With DFT-PBEsol, we obtain for K2PdC2 (P-3m1) a static dielectric constant of 11.3.

With PBE+D3(BJ), we obtain for gallium mononitride (uniaxial strain ε = -1.5% along [0001]) a static dielectric constant of 10.4. Experimentally, unstrained GaN (hexagonal, P63mc) has a static permittivity of 9 (298 K).

Calculations on Na₃LiS₄ (P-3m1, #164) with DFT-PBEsol (remark: doubtful) yield a static dielectric constant of 10.3.

With DFT-PBE, we obtain for calcite CaCO3 (R-3c) a static dielectric constant of 8.5. When it is measured, the static permittivity is 8.2 (293 K).

With DFT-PBEsol, we obtain for SnSiO₄ (Cmmm, #65) (under biaxial strain of -1% in the (001) plane) a static dielectric constant of 12.8.

Calculations on 2H-zinc monosulfide (under biaxial strain of -0.5% in the (0001) plane) with DFT-PBE yield a static dielectric constant of 9.1. In experiments on unstrained ZnS (phase not stated), the static permittivity is 8.37 (single crystal).

With DFT-PBEsol, we obtain for antiperovskite Na₃OCl ((111)-plane biaxial strain: +2%, cell clamped out of plane) a static dielectric constant of 21.0.

Calculations on zirconium titanate (I4₁/amd, #141) with DFT-PBEsol yield a static dielectric constant of 22.1. In experiments on ZrTiO4 (alpha-PbO2 type, Pbcn), the static permittivity is 42.4 (ceramic, at 8.3 GHz).

Calculations on Pb₂HfTiO₆ (P4mm, #99) with DFT-PBE yield a static dielectric constant of 106.0.

With DFT (LDA), we obtain for lanthanum yttriate (P-3m1, #164) (under biaxial strain of +1.2% in the (0001) plane) a static dielectric constant of 23.9. As measured, LaYO3 (Pnma) has a static permittivity of 29 (film, La2O3 and Y2O3 combined 1:1).

With PBE+D3(BJ), we obtain for Sn₃MgO₄ (Amm2, #38) (under biaxial strain of +0.8% in the (001) plane) a static dielectric constant of 15.6.

With DFT-PBEsol, we obtain for NaCl-type barium monoselenide (uniaxial strain ε = +1.2% along [111]) a static dielectric constant of 13.8. Experiment gives unstrained BaSe (Fm-3m) a static permittivity of 10.7.

With DFT-PBEsol, we obtain for B₃NP₂ (Imm2, #44) (under biaxial strain of +1% in the (100) plane) (remark: doubtful) a static dielectric constant of 9.8.

Calculations on SbNbO₄ (P2₁/c, #14) (P-1 starting geometry) with DFT-PBEsol yield a static dielectric constant of 37.0.

Calculations on wurtzite aluminium antimonide with DFT-PBEsol (remark: doubtful) yield a static dielectric constant of 13.0. In the lab, AlSb (F-43m) shows a static permittivity of 11 (300 K).

Calculations on PdSO (R3m, #160) with PBE+D3(BJ) (remark: doubtful) yield a static dielectric constant of 18.5.

With DFT-PBE, we obtain for InGaAlN3 (P3m1) a static dielectric constant of 45.2.

Calculations on rutile hafnium(IV) oxide (P4₂/mnm, #136) (under biaxial strain of +1.6% in the (001) plane) with DFT-PBEsol yield a static dielectric constant of 28.1. Experiment gives unstrained HfO2 (phase not stated) a static permittivity of 25 (bulk value).

With DFT-PBEsol, we obtain for Mg₂SSe (P-4m2, #115) (uniaxial strain ε = -1.6% along [001]) a static dielectric constant of 7.0.

Calculations on W₂SeTe₃ (P3m1, #156) (under biaxial strain of -2.4% in the (0001) plane) with PBE+D3(BJ) (remark: doubtful) yield a static dielectric constant of 17.4.

Calculations on wurtzite AlN (P63mc) (at 9 GPa) with r²SCAN+D4 yield a static dielectric constant of 7.8. As measured, AlN (P63mc) at ambient pressure has a static permittivity of 9.

With DFT-PBEsol, we obtain for NaLiZrMoO6 (R3) a static dielectric constant of 39.7.

With DFT-PBE, we obtain for ScGaN₂ (R-3m, #166) a static dielectric constant of 53.3.

Calculations on Mg₂GeSiO₆ (R3, #146) with DFT-r2SCAN yield a static dielectric constant of 9.8.

Calculations on rock-salt CdS (Fm-3m) (at 3 GPa) with DFT-PBE yield a static dielectric constant of 29.4. As measured, CdS (P63mc) at ambient pressure has a static permittivity of 9.3.

With DFT-PBE, we obtain for rocksalt barium monotelluride a static dielectric constant of 13.2.

With DFT-PBE, we obtain for In3Al2BN6 (P31m) (-0.5% uniaxial strain along [0001]) (remark: doubtful) a static dielectric constant of 13.7.

With DFT-r2SCAN, we obtain for Mg₂CdZn₃O₆ (Cm, #8) (uniaxial [001] strain of -2.25%, laterally clamped) a static dielectric constant of 7.8.

With DFT-PBE, we obtain for tetragonal zirconium oxide sulfide (P4/nmm, #129) ((001)-plane biaxial strain: +2%, cell clamped out of plane) (remark: doubtful) a static dielectric constant of 26.6.

Calculations on magnesium monoxide ((111)-plane biaxial strain: +3%, cell clamped out of plane) with DFT-r2SCAN yield a static dielectric constant of 11.9. As measured, unstrained MgO (Fm-3m) has a static permittivity of 9.8 (at 10 GHz).

Calculations on Pb2ZrTiO6 (P4mm) (-3% uniaxial strain along [001], other dimensions held) with DFT-PBE (remark: doubtful) yield a static dielectric constant of 114.1. In experiments on PbZr0.5Ti0.5O3 (tetragonal perovskite, mainly c-axis oriented, slight rhombohedral content, P4mm), the static permittivity is 250 (film, along c, 300 K, LCR meter).

With r²SCAN+D4, we obtain for CsCaH3 (Pm-3m) a static dielectric constant of 8.3.